Calculated properties

| Compound | Space group | Case | Method | Remark | Result | experiment |
|---|---|---|---|---|---|---|
| Ag2HgSnTe4 | I-42m | - | PET-OMat-S (machine-learned potential) | - | elastic stiffness constant C$_{44}$ 18.41 GPa; ν$_H$ 0.346; aggregate compressional wave velocity V$_P$ 2.896 km/s; shear sound speed (polycrystalline) 1.405 km/s; Debye characteristic temperature from elastic data 143.7 K | - |
| Mg2STe | R3m | - | r²SCAN | - | lowest zone-center optical phonon frequency (negative if imaginary) 64.74 1/cm; isotropic average of the lattice thermal conductivity tensor at 300 K 11.85 W/m-K; κ$_L$ perpendicular to c at 300 K 13.26 W/m-K; c-axis lattice thermal conductivity at 300 K 9.032 W/m-K; directionally averaged lattice thermal conductivity at 300 K without isotope scattering 12.54 W/m-K | - |
| Ga$_4$SnSb$_2$Se | I-42m | - | GGA-PBEsol | without LO-TO splitting | highest phonon wavenumber at q = 0 (without LO–TO splitting) 228 1/cm | - |
| SrAcGaO$_4$ | I4mm | - | HLE16 | - | harmonic average of the effective mass of holes over crystal directions 2.437 m₀ | - |
| SrYAgSSe$_2$ | Cmcm | - | r²SCAN | without LO-TO splitting | highest phonon wavenumber at q = 0 (without LO–TO splitting) 252 1/cm | - |
| PbCd4Te5 | Imm2 | - | GAM | - | formation energy per atom -0.35 eV atom⁻¹ | - |
| CaBi$_2$S$_2$O$_2$ | Cm | - | GGA-PBEsol | - | formation energy per atom -1.23 eV atom⁻¹ | - |
| β-magnesium silicide | - | +1.2% uniaxial strain along [001] | PET-OMAD-S (machine-learned potential) | - | volume 21.2 A^3/atom | unstrained Mg2Si (Fm-3m): volume 21.22 Å³/atom (diffraction) |